Ni3Pd3AgBi (Amm2) | PBEsol | volume 14.4 Å³/atom
InGa2BP4 (Amm2) | HSE06 | Θ_D (elastic) 450.7 K
MoCoNiSi3 (Pm) | SCAN (remark: doubtful: it includes the strain energy of another functional's geometry) | formation energy per atom -0.27 eV per atom
La2Fe2CoPtB4 (C222) | SevenNet-l3i5 (machine-learned potential) | formation energy per atom -0.45 eV per atom
GaAl4As3Sb2 (I-4m2), Sn_Al (site 1 of 2), on 1 of 20 sublattice sites | r2SCAN | lattice parameter a 4.175 angstrom | lattice constant c 29.48 angstrom | mean distance between the dopant and its 4 nearest neighbours 2.742 angstrom | change in average atomic volume 1.202 %
BaPtAl2 (Cmcm), neutral Vac_Ba, 32-atom supercell, referenced to the pure elements | optB88-vdW (remark: doubtful: it includes the strain energy of another functional's geometry) | ΔE_f 2.47 eV
HgZn3Se2Te2 (R3m), Cd_Zn (site 2 of 3), on 1 of 12 sublattice sites | PBEsol (remark: doubtful: it includes the strain energy of another functional's geometry) | energy of substitution -0.13 eV
Rh2WO6(001) surface (P4_2/mnm), film thickness 18.0 Å | HSE06 | calculated minimum direct band gap 0.814 eV
HfAgZn, (100)-oriented slab, thickness t ≈ 8 Å (ordered-cell indices), Au substitution at the outermost Ag sites | PBEsol | mean nearest-neighbor separation 2.702 angstrom | vertical height h between the lowest and highest atoms 6.598 angstrom | distance from a substituent to the closest unsubstituted atom of the slab 2.544 angstrom
Ca2Ta2O7 (C2/m) | HSE06 | calculated minimum direct band gap 6.455 eV
Cu3Au-type VPt3, Mn_V, on 1 of 8 sublattice sites | r2SCAN | energy of substitution -0.29 eV
RuRh2Co (R-3m), (11-20) surface, 4.0 Å film | PBEsol | surface energy γ 2.86 J/m2
Au2Ag8Zn, (001) film, about 12 Å thick (on the ordered crystal's own axes), with Cd for the outermost Ag | PBEsol | mean nearest-neighbor separation 2.785 angstrom | vertical height h between the lowest and highest atoms 11.64 angstrom | distance from a substituent to the closest unsubstituted atom of the slab 2.805 angstrom
Ti2TaMo2 (R-3m), (0001) surface, 9.2 Å film | SCAN+rVV10 | surface energy γ 2.71 J/m2
Co4Ni2Zn2C (P4/mmm) | PBEsol | calculated band gap E_g 0.00 eV
pyrite-type MgO2, Re_Mg, on 1 of 8 sublattice sites | HSE06+SOC (remark: doubtful: the cells may be in different spin or electronic states, so their differences needn't come from the stated change) | calculated width of the largest electronic gap close to E_F 1.140 eV; vs measured: MgO2 (Pa-3): optical gap 4.41 eV (nanostructure, UV-Vis absorption)